{"compound": "monoclinic As₂S₃", "space_group": "C2/m", "system": "fixed As₂Se₃ cell", "method": "HSE06 hybrid DFT", "theoretical smallest direct gap [eV]": 1.355, "experiment": "unstrained As2S3 (phase not stated): smallest direct gap 2.9 eV (single crystal, optical absorption and reflectivity)"}
{"compound": "zinc-blende SiGe", "space_group": "F-43m", "method": "DFT-LDA", "theoretical smallest direct gap [eV]": 1.708}
{"compound": "rhombohedral GaAlO₃", "space_group": "R3m", "method": "PBE+D4", "theoretical smallest direct gap [eV]": 2.572, "experiment": "GaAlO3 (alloy, R-3c): band gap 6.45 eV (film, XPS energy-loss onset)"}
{"compound": "orthorhombic Pd₃Nb₂Se₈", "space_group": "Pbam", "system": "(001) biaxial strain, ε = +2%", "method": "rev-vdW-DF2", "theoretical smallest direct gap [eV]": 0.669}
{"compound": "tetragonal Cs₃Ca₂Cl₇", "space_group": "I4/mmm", "system": "fixed Rb₃Ca₂Cl₇ cell", "method": "mBJ", "theoretical smallest direct gap [eV]": 6.757}
{"compound": "NaBiSeTe", "space_group": "P3m1", "method": "DFT (PBE)", "theoretical smallest direct gap [eV]": 1.041}
{"compound": "rhombohedral LaYAl₂O₆", "space_group": "R32", "method": "GW (G0W0@PBE)", "theoretical smallest direct gap [eV]": 6.941}
{"compound": "wurtzite CuCl", "space_group": "P6₃mc", "method": "HSE06 hybrid DFT", "theoretical smallest direct gap [eV]": 1.645, "experiment": "CuCl (sphalerite, F-43m): band gap 3.4 eV (4.2 K, direct)"}
{"compound": "orthorhombic B₅N₂P₃", "space_group": "Imm2", "system": "(010) biaxial strain, ε = +2%", "method": "DFT (PBEsol)", "theoretical smallest direct gap [eV]": 0.639}
{"compound": "NaCl-type BaS", "system": "at a pressure of 1.5 GPa", "method": "PBEsol0", "theoretical smallest direct gap [eV]": 3.995, "experiment": "BaS (NaCl type, Fm-3m) at ambient pressure: smallest direct gap 3.94 eV (single crystal, 2 K, direct gap at X point)"}
{"compound": "trigonal ordered WS₀.₇₅Se₁.₂₅", "space_group": "P3m1", "system": "P3m1 ordering, 30% unlike pairs", "method": "PBE+D3(BJ)", "theoretical smallest direct gap [eV]": 1.281}
{"compound": "rhombohedral LaGaSc₂O₆", "space_group": "R3", "system": "(101̄0) biaxial strain, ε = -3.6%", "method": "r²SCAN0", "theoretical smallest direct gap [eV]": 7.172}
{"compound": "monoclinic ordered Hf₀.₂₅Ti₀.₇₅O₂", "space_group": "C2/m", "system": "shear strain of +1.5% between the [100] and [010] directions", "method": "GW (G0W0@PBE)", "remark": "doubtful: differences from other cells or methods may come from unequal k-meshes, smearings or other settings", "theoretical smallest direct gap [eV]": 3.339}
{"compound": "tetragonal InPS₄", "space_group": "I4̄", "method": "PBE0@PBE", "theoretical smallest direct gap [eV]": 4.265, "experiment": "band gap 3.44 eV"}
{"compound": "rhombohedral MgZn₆O₇", "space_group": "R3m", "method": "PBEsol+D3(BJ)", "theoretical smallest direct gap [eV]": 0.989}
{"compound": "tetragonal WO₃", "space_group": "P4/ncc", "method": "PBE0@PBE", "theoretical smallest direct gap [eV]": 3.011, "experiment": "WO3 (P21/c): smallest direct gap 3.5 eV (direct optical gap, photoelectrochemical)"}